Simulation summary

rhombohedral KLi2Sb in R-3m, rhombohedral by r2SCANh → volume 27.9 Å³ per atom
monoclinic Br2Mn in C2/m, monoclinic by r2SCAN+U → largest atomic moment 4.56 μB, magnetisation 0.24 T, lead of parallel spins over the best other order -18 meV per magnetic atom; vs experiment: Br2Mn (CdI2 type, P-3m1): ordered moment = 5 μB (for Mn)
Re5Ir in R-3 by the learned potential PET-MAD, at its own relaxed structure and not DFT's → volume in a learned potential, at its own relaxed structure 14.59 Å³ per atom, formation energy in a learned potential, at its own relaxed structures -0.051 eV per atom, energy above rivals in a learned potential, at its own relaxed structures 82 meV per atom
orthorhombic FO3PRb2 in Pnma, orthorhombic by r2SCAN → volume 18.1 Å³ per atom; vs experiment: volume = 18.15 Å³/atom (290 K, diffraction)
Ca(BH4)2 in P41212 by HSE06 → calculated band gap 7.67 eV
MnC2O5 in Fdd2 by PBE → formation energy -1.31 eV per atom
GaCrSe3 in Fddd by PBE → formation energy -0.52 eV per atom
YNi2Si3 in I4/mmm by r2SCAN → density 5.36 g/cm³, energy above competing phases 40 meV/atom, cohesive energy 5.28 eV/atom, states at Fermi level 0.47 per eV per atom
cubic perovskite GeO3Sr by r2SCANh → magnetic moment 0.00 μB per atom
tetragonal Be2Ni2Th in I4/mmm, tetragonal by r2SCAN → formation energy -0.31 eV per atom
TlBa2NbO6 in Fm-3m by PBE → calculated least direct gap 2.22 eV
trigonal ordered SrI0.5Cl1.5 in P3m1, trigonal by r2SCAN → electronic permittivity by r2SCAN 3.02